Calculations on zinc-blende BP(110) (slab thickness = 6.4 Å) with HSE06 yield a calculated band gap of 1.4 eV. Measurements on bulk BP (F-43m) find a band gap of 2.0 eV (300 K). With PBE0@PBE, we obtain for rutile GeO2(001) (slab thickness = 5.8 Å) a calculated band gap of 4.8 eV. When bulk GeO2 (rutile, P42/mnm) is measured, the optical gap is 5.35 eV (direct-allowed transition). With LDA+SOC, we obtain for a 2D slab of Ga2 S1 Te1 (R3m) (2-layer) a calculated band gap of 0.0 eV. Calculations on Ir1 K4 O4 (I4/m) with r²SCAN+D3(BJ)-ATM yield a calculated band gap of 1.0 eV. Calculations on B2 Mn2 Ti1 V1 (Fmm2) with LDA yield a calculated band gap of 0.0 eV. With r²SCAN, we obtain for La2Ni5Cu5 (Amm2) a calculated band gap of 0.0 eV. With PBEsol, we obtain for the (10-10) surface of LiCaP (P-62m) (12.0 Å film) a calculated band gap of 1.0 eV. Calculations on Ga1 In4 Sb5(100) (Imm2) (slab thickness = 6.8 Å) with PW91 yield a calculated band gap of 0.2 eV. Measurements on bulk Ga0.2In0.8Sb (alloy, F-43m) find a band gap of 0.23 eV (polycrystal, 300 K, electrical and optical). With rSCAN, we obtain for the (100) surface of SnSiO4 (P21) (9.3 Å film) a calculated band gap of 3.0 eV. Calculations on Ni3 Pd2 Pt1 Si3 (Amm2) with PBE yield a calculated band gap of 0.0 eV. Calculations on a 2D slab of CdI2-type CoO2 (1 monolayer) with vdW-DF-cx yield a calculated band gap of 0.0 eV. With PBE0@PBE, we obtain for As2 Ga3 Sb1(100) (Imm2) (slab thickness = 8.3 Å) a calculated band gap of 2.1 eV. With PBEsol, we obtain for Mn3 Pt1(0001) (P63/mmc) (slab thickness = 8.0 Å) (remark: doubtful) a calculated band gap of 0.0 eV. In the lab, bulk Mn3 Pt1 (cubic L1_2, Pm-3m) shows a band gap of 0 eV (metallic, no gap). Calculations on a (0001) slab of Tl (around 14 angstroms thick, outermost thallium swapped out for aluminum) with LDA yield a calculated band gap of 0.0 eV. Calculations on the (110) surface of Mo (Im-3m) (6.7 Å film) with r²SCAN yield a calculated band gap of 0.0 eV. Experiment gives bulk Mo (Im-3m) a band gap of 0 eV (a metal, no gap). Calculations on Au4 Cu1(10-11) (R-3m) (slab thickness = 10.1 Å) with PBE yield a calculated band gap of 0.0 eV. Calculations on beta-GaN with HSE06@PBE yield a calculated band gap of 2.7 eV. In experiments on GaN (F-43m), the band gap is 3.3 eV (zincblende, 0 K, direct). With PBE0@PBE, we obtain for Nb1 O4 Y1 (P2/c) a calculated band gap of 6.1 eV. In experiments on Nb1 O4 Y1 (C2/c), the optical gap is 4.1 eV (absorbance spectrum). Calculations on a 2D slab of Hf1 S2 Se2 Zr1 with PBE yield a calculated band gap of 0.7 eV. With HSE06, we obtain for Ge3 Si5 Sn2 (Imm2) a calculated band gap of 0.5 eV. With PW91, we obtain for S1 Si1 Te1 (I212121) a calculated band gap of 1.1 eV. Calculations on Heusler CuAuZn2 (Fm-3m) with revPBE yield a calculated band gap of 0.0 eV. Calculations on S2 Se1 (C2) with LDA yield a calculated band gap of 1.3 eV. With HSE06, we obtain for Sc2Se2Te (R3m) a calculated band gap of 1.0 eV. Calculations on C1 Hf5 N4(110) (I4/m) (slab thickness = 5.1 Å) with vdW-DF-cx yield a calculated band gap of 0.0 eV. With HSE06, we obtain for Br1 Cd2 Cl1 H2 O2(11-20) (P3m1) (slab thickness = 7.4 Å) a calculated band gap of 4.2 eV. With PBE, we obtain for a sheet of PtSSe a calculated band gap of 1.5 eV. Calculations on Ge2 Si1 Sn1 (P-4m2) with r²SCAN yield a calculated band gap of 0.3 eV. Calculations on Fe1 O6 Pb2 Ta1 (Fm-3m) with r²SCAN yield a calculated band gap of 1.3 eV. Calculations on Mo2 Pd1 Pt3 (Pmm2) with PBEsol yield a calculated band gap of 0.0 eV. With HSE06@PBE, we obtain for Al6 As1 P4 Sb1 (Cm) a calculated band gap of 1.8 eV. With HSE06, we obtain for a 2D slab of Hf1 S4 Sn1 a calculated band gap of 1.1 eV.